- (110) B3 BeS surface: band alignment in G0W0 (on r²SCAN's bands) quasiparticle ionisation energy (IE) from G_0W_0 7.87 eV, G0W0 electron affinity of the most stable surface 3.00 eV
- (04-1) triclinic Bi3InTa4O16 surface in P1: r2SCAN meta-GGA surface energy σ 1.00 J m⁻²
- Bi3SeBr7 in P3m1: a search for hops corrected in HSE06 (with a learned potential, which alone relaxed some or all structures) (remark: here with no correction for the supercell's size) activation energy for bromine migration by the vacancy mechanism along the most favourable path, calculated with HSE06 0.345 eV
- hexagonal AgScO2 in P6_3/mmc: HSE06 hybrid DFT calculated band gap 3.58 eV [experimental value: AgScO2 (R-3m): optical gap 3.8 eV (powder, diffuse reflectance)]
- cubic NaSrHfNbO6 in F-43m: a fit to the RPA's screening (on r²SCAN's bands) screening wavenumber 1.38 Å⁻¹
- CaNiPd3O8 in R-3m: r2SCAN meta-GGA calculated minimum direct band gap 1.32 eV
- V7O13 in P-1, neutral V vacancy: r²SCAN+U total magnetic moment change ΔM upon vacancy formation -5 Bohr magnetons
- RuGa15Bi8P8 in P1: r²SCANh E_f -0.18 eV per atom
- monoclinic Pd5Te6 in C2/m: r2SCAN meta-GGA average volume per atom 23.8 Å^3/atom
- orthorhombic Pr2TeO6 in P2_12_12_1: r2SCAN meta-GGA ρ 6.31 g/cm^3, energy above the convex hull of competing phases -174 meV/atom
- tetragonal ZnSnBi2 in I-42d: r2SCAN meta-GGA E_f 0.04 eV per atom
- ZrGa in Pnma: r2SCAN meta-GGA magnetic moment per atom 0.00 μB per atom
- (201) orthorhombic YSc3P4 surface in Cmmm: r²SCAN+rVV10 workfunction 4.26 eV
- Ti4NbNi4P4 in I4/m: r2SCAN meta-GGA elongation of the equilibrium crystal habit 1.03, degree of flatness of the equilibrium particle shape 1, area fraction of the dominant facet family in the Wulff shape 26 %, Wulff-shape surface energy Σγ_hkl A_hkl/ΣA_hkl 2.11 J m⁻², E_f of a 5 nm nanoparticle -0.854 eV per atom, Wadell sphericity of the Wulff polyhedron 0.96
- (101) tetragonal BaAu2O4 surface in I4_1/a: r2SCAN meta-GGA surface energy σ 1.13 J m⁻²
- chalcopyrite BeGeP2: r2SCAN meta-GGA high-frequency dielectric constant ε_∞ (r2SCAN) 9.57